DFT results

compound, space group, method, result, observed
monoclinic RbKSiO3, #4, DFT-r2SCAN, net magnetic moment μ 0.00 μB/atom, -
monazite LaPO4, -, DFT-r2SCAN, bulk elastic modulus 116 GPa, bulk modulus 117 GPa (polycrystal)
γ-PdCl2, -, "an independent-particle absorption spectrum (r2SCAN+rVV10, shifted to HSE06's gap)", high-frequency dielectric constant ε∞ in the independent-particle approximation 5.39; variation of the optical absorption onset with polarisation 0.11 eV; calculated absorption onset relative to the band gap 0.64 eV, -
MgPtTe, F-43m, r2SCAN+rVV10, theoretical density 9.08 g/cm³; E_coh 4.19 eV atom⁻¹; N(EF) 0.135 per eV per atom, -
orthorhombic HfO(ClO2)2, #21, "HSE06, on the structure from r2SCAN", ε∞ (HSE06) 2.84, -
SrZn5, P6/mmm, r2SCAN+rVV10, width of the photon-energy interval showing hyperbolic behaviour 0.00 eV; C* value in CIELAB colour space 4; color coordinate L* 83; a* -2; CIELAB b* -4; minimum plasma energy over polarizations 5.70 eV, -
orthorhombic VRu3B8, #25, DFT-r2SCAN, ΔHf -0.37 eV atom⁻¹, -
tetragonal Ni6SbTe2, #107, linear response in PBEsol, electron-phonon interaction constant λ 0.27, -